Computed values

Q: What does PET-MAD-S 1.6+D3(BJ) (machine-learned potential) give for Mo1 Se6 W2 [P6̄m2] ((0001) in-plane biaxial strain of +1.5%)?
A: The volume per atom is 21.8 Å³ per atom.

Task: estimate the MACE-MPA-0 (machine-learned potential) result for Mn2Rh3Ge [P-3m1] (at 6 GPa).
Answer: volume per atom 13.7 Å³ per atom

Task: estimate the HSE06 hybrid DFT result for Al2 La1 Li3 [P6/mmm] (uniaxial [112̄0] strain of +1%).
Answer: volume per atom 20.8 Å³ per atom

Task: estimate the r2SCAN+D3(BJ) result for Nb1 S5 Te3 W3 [P3m1] ((0001) in-plane biaxial strain of -1.5%).
Answer: volume per atom 20.3 Å³ per atom

Task: estimate the r2SCAN+rVV10 result for Br1 N1 Sn1 [R3̄m].
Answer: volume per atom 18.8 Å³ per atom

Q: What does DFT (PBEsol) give for ordered Pd₅Se₀.₅S₃.₅ [P1]?
A: The volume per atom is 16.5 Å³ per atom.

Task: estimate the PET-OMat-S (machine-learned potential) result for TiRhCoSn [R3m].
Answer: volume per atom 15.2 Å³ per atom

Task: estimate the optB86b-vdW result for Pd4Ag2ZnGa [P4/mmm].
Answer: volume per atom 15.1 Å³ per atom

Q: What does r2SCAN meta-GGA give for Ba2SrIrO6 [Fm-3m]?
A: The volume per atom is 15.9 Å³ per atom.
When Ba2SrIrO6 (R-3m) is measured, the volume is 15.63 Å³/atom (298 K, diffraction).

Q: What does DFT-LDA give for Nb1 Ni1 [P4/mmm]?
A: The volume per atom is 13.4 Å³ per atom.

Q: What does r2SCAN meta-GGA give for α-Ga₄GeO₈ (uniaxial [010] strain of +3%)?
A: The volume per atom is 11.0 Å³ per atom.
In the lab, unstrained Ga4GeO8 (C2/m) shows a volume of 10.84 Å³/atom (diffraction).

Task: estimate the DFT (PBEsol) result for Al1 Mn1 [Pm3̄m].
Answer: volume per atom 12.4 Å³ per atom

Q: What does HSE06 hybrid DFT give for TaTi7N4 [P3m1]?
A: The volume per atom is 12.3 Å³ per atom.

Q: What does PET-OMAD-S (machine-learned potential) give for Bi2 Hg1 Sn1 [Fm3̄m] (at p = 1.5 GPa)?
A: The volume per atom is 26.6 Å³ per atom.

Task: estimate the r2SCAN+D3(BJ) result for ordered In₀.₆₂₅Ga₀.₃₇₅Se₀.₈₇₅S₀.₁₂₅ [P3m1] ((0001) in-plane biaxial strain of +2.4%).
Answer: volume per atom 28.1 Å³ per atom

Task: estimate the DFT (PBEsol) result for La1 O6 Sc2 Y1 [P4/mmm].
Answer: volume per atom 12.8 Å³ per atom

Q: What does DFT (PBEsol) give for ordered Cs₀.₅Na₀.₅O [C2/c]?
A: The volume per atom is 20.2 Å³ per atom.

Q: What does r2SCAN+D3(BJ) give for HfZrVSe6 [R3]?
A: The volume per atom is 23.4 Å³ per atom.

Q: What does r2SCAN meta-GGA give for ordered Mg₀.₅Zn₀.₅O [C2/m] ((001) in-plane biaxial strain of -1.5%)?
A: The volume per atom is 9.3 Å³ per atom.

Q: What does MS0 give for Li1 Os1 Sn1 Ta1 [F4̄3m]?
A: The volume per atom is 15.4 Å³ per atom.

Q: What does rev-vdW-DF2 give for Mg1 Te1 [R3̄m]?
A: The volume per atom is 33.0 Å³ per atom.
In experiments on Mg1 Te1 (P63mc), the volume is 32.42 Å³/atom (diffraction).

Q: What does DFT-LDA give for C3H5N5 [P21/c] (at 4 GPa)?
A: The volume per atom is 7.0 Å³ per atom.
As measured, C3H5N5 (P21/c) at ambient pressure has a volume of 9.31 Å³/atom (295 K, diffraction).

Task: estimate the DFT (PBEsol) result for chalcopyrite AgGaS₂ ((100) in-plane biaxial strain of +2.4%).
Answer: volume per atom 21.2 Å³ per atom
Measurements on unstrained AgGaS2 (I-42d) find a volume of 21.15 Å³/atom (diffraction).

Q: What does r2SCAN+D3(BJ) give for 1T-Sc₂CCl₂?
A: The volume per atom is 18.0 Å³ per atom.

Q: What does SevenNet-l3i5 (machine-learned potential) give for ordered Na₀.₈Li₀.₂I [R3̄m] ((112̄0) in-plane biaxial strain of +2%)?
A: The volume per atom is 34.0 Å³ per atom.

Task: estimate the WC result for cubic antiperovskite Ca₃GeO ((001) in-plane biaxial strain of +1%).
Answer: volume per atom 20.7 Å³ per atom
In the lab, unstrained Ca3GeO (Pm-3m) shows a volume of 21.14 Å³/atom (diffraction).

Q: What does rVV10 give for HfTaW6S12Se4 [Imm2] (at 2 GPa)?
A: The volume per atom is 19.1 Å³ per atom.

Task: estimate the MACE-MPA-0 (machine-learned potential) result for GeSiC [I-4m2] (+1.5% biaxial strain in the (001) plane) (remark: doubtful: it relaxed to a cell whose proportions differ from the given one's by over 8%).
Answer: volume per atom 14.3 Å³ per atom

Q: What does PET-MAD-S 1.6 (machine-learned potential) give for Lu2 O3 [R3̄c]?
A: The volume per atom is 13.5 Å³ per atom.
Experimentally, Lu2 O3 (I213) has a volume of 14.02 Å³/atom (diffraction).

Q: What does r2SCAN meta-GGA give for ZrCo2Sb2 [P-3m1] (at 3 GPa)?
A: The volume per atom is 17.8 Å³ per atom.

Q: What does r2SCAN meta-GGA give for Fe1 Mo4 Sc1 [C2/m]?
A: The volume per atom is 15.9 Å³ per atom.

Q: What does PET-OMat-S (machine-learned potential) give for L12 FePd3 [Pm-3m] (-1.6% uniaxial strain along [110])?
A: The volume per atom is 14.6 Å³ per atom.